{"compound": "RbScCl3", "space_group": "P63/mmc", "method": "r²SCAN+D3", "volume per atom [Å³/atom]": 26.4}
{"compound": "Nd2NiRuO6", "space_group": "P21/c, #14", "method": "r²SCAN+U", "E_f [eV per atom]": -2.56}
{"compound": "MnFe2Si2", "space_group": "P4/m, #83", "method": "GGA-PBE", "density ρ [g/cc]": 6.93, "energy above the convex hull of competing phases [meV per atom]": 49, "cohesive energy Ec [eV per atom]": 4.97, "density of states at the Fermi energy [per eV per atom]": 0.30}
{"compound": "ScPS4 (scandium thiophosphate)", "space_group": "C2/m, #12", "method": "HSE06", "calculated min. direct gap [eV]": 2.52}
{"compound": "CsLu2BiO6", "space_group": "C2/m, #12", "method": "HSE06", "calculated band gap [eV]": 3.29}
{"compound": "Ba2La3Cu4O11", "space_group": "I4mm, #107", "method": "r²SCAN", "net magnetic moment μ [Bohr magnetons per atom]": 0.01}
{"compound": "KGe2Cl5", "space_group": "I4/mcm, #140", "method": "HSE06", "calculated min. direct gap [eV]": 3.62}
{"compound": "NaScW2O8", "space_group": "P2/c, #13", "method": "r²SCAN", "calculated min. direct gap [eV]": 3.71}
{"compound": "CsBeSbAs", "space_group": "I4/mmm", "method": "GGA-PBE", "E_f [eV per atom]": -0.22}
{"compound": "Y2Co15Cu2", "space_group": "C2/m, #12", "method": "r²SCAN", "density ρ [g/cc]": 8.16, "energy above the convex hull of competing phases [meV per atom]": 19, "cohesive energy Ec [eV per atom]": 4.64, "density of states at the Fermi energy [per eV per atom]": 0.72}
{"compound": "BiInTe2", "space_group": "R-3m, #166", "method": "r²SCAN+rVV10", "E_f [eV per atom]": -0.29}
{"compound": "Na2ZrSe3", "space_group": "P63/mcm, #193", "method": "GGA-PBE", "net magnetic moment μ [Bohr magnetons per atom]": 0.00}
{"compound": "LiSr2ReO6", "space_group": "I4/m", "method": "GGA-PBE", "E_f [eV per atom]": -2.36}
{"compound": "AuBe5-type ZrNi5", "space_group": "F-43m", "method": "GGA-PBEsol", "E_f [eV per atom]": -0.34, "measured": "formation enthalpy = -210 kJ/mol"}
{"compound": "double perovskite Ca2CrSbO6", "method": "r²SCAN+U", "maximum local moment m_max [μB]": 2.44, "μ0M [T]": 0.30, "energetic preference for ferromagnetism over the lowest-lying alternative ordering [meV per magnetic atom]": 3, "measured": "ordered moment = 2.6 μB (for Cr, low-temperature neutron powder diffraction), saturation moment per atom = 0.236 μB (powder, 5 K, magnetometry)"}
{"compound": "NaNiF3", "space_group": "Cmcm", "method": "r²SCAN", "net magnetic moment μ [Bohr magnetons per atom]": 0.00, "measured": "NaNiF3 (phase not stated): saturation moment per atom = 0.0118 μB (in a saturating field, 77 K, weak ferromagnetic moment of canted antiferromagnet)"}
{"compound": "Rb5KO3", "space_group": "Amm2", "method": "r²SCAN", "density ρ [g/cc]": 4.14, "energy above the convex hull of competing phases [meV per atom]": 29, "cohesive energy Ec [eV per atom]": 2.51}
{"compound": "Cs3RuO4", "space_group": "Imm2", "method": "r²SCAN+rVV10", "net magnetic moment μ [Bohr magnetons per atom]": 0.00}
{"compound": "NaNi2O4", "space_group": "C2/m, #12", "method": "r²SCAN, from the Fermi surface", "mean plasma energy ħω_p [eV]": 1.86}
{"compound": "Lu3CuAu2In3", "space_group": "P-62m, #189", "method": "r²SCAN", "net magnetic moment μ [Bohr magnetons per atom]": 0.00}
{"compound": "minrecordite CaZn(CO3)2", "method": "an optimally tuned hybrid with spin-orbit coupling", "calculated band gap [eV]": 7.98}
{"compound": "KSnI3 (potassium tin iodide)", "space_group": "Pnma, #62", "method": "DD-r²SCANH with spin-orbit coupling", "Eg^dir − Eg (DD-r2SCANH) [eV]": 0.00}
{"compound": "KPbLuF6", "space_group": "Amm2, #38", "method": "GGA-PBE", "E_f [eV per atom]": -3.17}
{"compound": "Sr2(SO4)2·H2O", "space_group": "P3121, #152", "method": "r²SCAN+rVV10", "net magnetic moment μ [Bohr magnetons per atom]": 0.00}
{"compound": "CrSeI", "space_group": "P63mc, #186", "method": "r²SCAN+rVV10", "remark": "the magnetic order is undecided", "net magnetic moment μ [Bohr magnetons per atom]": 1.00}
{"compound": "ScTaNi2Sn2", "space_group": "P-4m2", "method": "r²SCAN", "volume per atom [Å³/atom]": 18.3}
{"compound": "BiPa4Te3", "space_group": "Im-3m", "system": "no spin", "method": "r²SCAN", "density ρ [g/cc]": 11.97, "cohesive energy Ec [eV per atom]": 4.89, "density of states at the Fermi energy [per eV per atom]": 2.747}
{"compound": "ClF3 (chlorine trifluoride)", "space_group": "P-1, #2", "method": "r²SCAN+rVV10", "E_f [eV per atom]": -0.72}
{"compound": "Ca2Co3O8", "space_group": "R-3m, #166", "method": "r²SCAN", "density ρ [g/cc]": 4.41, "cohesive energy Ec [eV per atom]": 4.98}
{"compound": "Na2BaMg(PO4)2", "space_group": "P-3, #147", "method": "r²SCAN", "net magnetic moment μ [Bohr magnetons per atom]": 0.00}
{"compound": "Ca2NiGe6", "space_group": "C2/m, #12", "method": "r²SCAN", "net magnetic moment μ [Bohr magnetons per atom]": 0.00}
{"compound": "KLiWO4 (lithium potassium tungstate)", "space_group": "P63, #173", "method": "HSE06", "calculated min. direct gap [eV]": 6.25}